Simulation summary

In experiments on LaBO3 (P21/m), a = 6.348, b = 5.084, c = 4.186 Å (diffraction, on the paper's own axes). DFT (PBE) gives high-temperature lanthanum orthoborate a lattice constant a of 4.189 Å, a lattice constant b of 5.129 Å and a lattice constant c of 6.428 Å.

DFT (PBEsol) gives MgGaAlSe₄ [No. 82] a lattice constant a of 5.716 Å and a lattice constant c of 10.72 Å.